DFT results

Q: What does revPBE+D3 give for C15 CsBi2?
A: The lattice constant a is 9.659 Å.
As measured, it has a = 9.76 Å (C15 Cu2Mg type).

Task: estimate the DFT-PBE result for CuInTe2 in I-42d.
Answer: lattice constant a 6.295 Å and lattice constant c 12.643 Å
Measurements on CuInTe2 (I-42d) find a = 6.179, c = 12.36 Å.

Task: estimate the r2SCAN+D4 result for Ba3P3O10Cl in Pca21.
Answer: lattice constant a 14.202 Å, lattice constant b 5.579 Å and lattice constant c 14.152 Å
As measured, Ba3P3O10Cl (Pca21) has a = 14.277, b = 5.597, c = 14.159 Å (293 K, diffraction, on the paper's own axes).

Q: What does revTPSS give for aragonite-type PbCO3?
A: The lattice constant a is 6.136 Å, the lattice constant b is 5.186 Å and the lattice constant c is 8.549 Å.
In experiments on PbCO3 (Pnma), a = 5.182, b = 8.495, c = 6.144 Å (aragonite type, single crystal, 300 K, Pmcn setting, single-crystal XRD, on the paper's own axes).

Q: What does r2SCAN+D3 give for NaH3Se2O6 in P21/c?
A: The lattice constant a is 5.771 Å, the lattice constant b is 4.735 Å, the lattice constant c is 11.547 Å and the cell angle β is 118.57 degrees.

Q: What does RPBE give for perovskite EuTiO3 in Pm-3m?
A: The lattice constant a is 3.963 Å.
Experiment gives it a = 3.905 Å (diffraction).

Task: estimate the rVV10 result for C15 LaRh2 in Fd-3m.
Answer: lattice constant a 7.776 Å
When it is measured, a = 7.647 Å (diffraction).

Task: estimate the r2SCAN+D4 result for wurtzite BeO in P63mc.
Answer: lattice constant a 2.683 Å and lattice constant c 4.358 Å
Measurements on it find a = 2.695, c = 4.39 Å (wurtzite).

Task: estimate the PBE+D3 result for WCl4 in C2/m.
Answer: lattice constant a 11.822 Å, lattice constant b 6.452 Å, lattice constant c 8.176 Å and cell angle β 131.34 degrees
In the lab, it shows a = 11.782, b = 6.475, c = 8.062 Å (single crystal, single-crystal X-ray diffraction, on the paper's own axes).

Q: What does DFT-PBEsol give for Rh2VSn in I4/mmm?
A: The lattice constant a is 4.019 Å and the lattice constant c is 7.332 Å.
Experimentally, it has a = 4.062, c = 7.291 Å (tetragonally distorted Heusler).

Task: estimate the DFT-PBE result for defect stannite HgIn2Te4.
Answer: lattice constant a 6.320 Å and lattice constant c 12.949 Å
Measurements on it find a = 6.186, c = 12.37 Å (defect stannite).

Q: What does rev-vdW-DF2 give for vacancy-ordered double perovskite Cs2SnBr6?
A: The lattice constant a is 10.820 Å.
Experimentally, it has a = 10.8 Å.

Task: estimate the PBE+D3 result for tetragonal Mn2B in I4/mcm.
Answer: lattice constant a 5.027 Å and lattice constant c 4.105 Å
Experimentally, it has a = 5.148, c = 4.208 Å (CuAl2 type, X-ray diffraction).

Task: estimate the AM05 result for δ-MoN in P63mc.
Answer: lattice constant a 5.671 Å and lattice constant c 5.611 Å
Measurements on it find a = 5.725, c = 5.608 Å (hexagonal, N superlattice).

Q: What does BEEF-vdW give for PrAs in Fm-3m?
A: The lattice constant a is 6.110 Å.
Measurements on it find a = 5.997 Å (diffraction).

Q: What does rev-vdW-DF2 give for Zn2Mo3O8 in P63mc?
A: The lattice constant a is 5.784 Å and the lattice constant c is 9.961 Å.
In the lab, it shows a = 5.773, c = 9.912 Å (18 K, diffraction).